First-principles data

CoCuGa$_{3}$ (P3m1) / GGA-PBE / computed electronic band gap: 0.00 eV
PbZnSSe (P$\bar{6}$m2) / HSE / computed electronic band gap: 0.00 eV
AlB$_{5}$N$_{4}$Sb$_{2}$ (Cm) / DFT-LDA / computed electronic band gap: 0.00 eV
ordered GaTe$_{0.25}$Se$_{0.75}$ (P$\bar{3}$m1), sheared by +4.5% between the [11$\bar{2}$0] and [0001] axes / HSE06@PBE / computed electronic band gap: 1.30 eV
In2ScTiO6 (I4/m) / GGA-PBE / computed electronic band gap: 0.00 eV
hexagonal-diamond germanium, sheared by +3.6% between the [11$\bar{2}$0] and [0001] axes / GGA-PBEsol / computed electronic band gap: 0.00 eV
cubic Ba$_{2}$BiTaO$_{6}$, uniaxial [111] strain of +3%, laterally clamped / GGA-PBEsol / computed electronic band gap: 2.42 eV; vs experimental value: Ba2BiTaO6 (R-3): band gap 3.2 eV (film, 40 nm, optical absorption)
ordered Sn$_{0.5}$Ge$_{0.5}$S (Pmn2$_{1}$), at a pressure of 4 GPa / PBEsol0 / computed electronic band gap: 1.75 eV
Fe$_{2}$PtPd (Pmm2), FM spin arrangement / GGA-PBEsol / computed electronic band gap: 0.00 eV
NbCo (Pm-3m), +0.5% uniaxial strain along [111] / AM05 / computed electronic band gap: 0.00 eV
L10 CoPt / TPSS / computed electronic band gap: 0.00 eV; vs experimental value: CoPt (phase not stated): band gap 0 eV (metallic, no gap)
lithium niobate (Pnma) / DFT-LDA / computed electronic band gap: 2.56 eV; vs experimental value: LiNbO3 (R3c): optical gap 3.8 eV (single crystal, onset of fundamental absorption, approximate)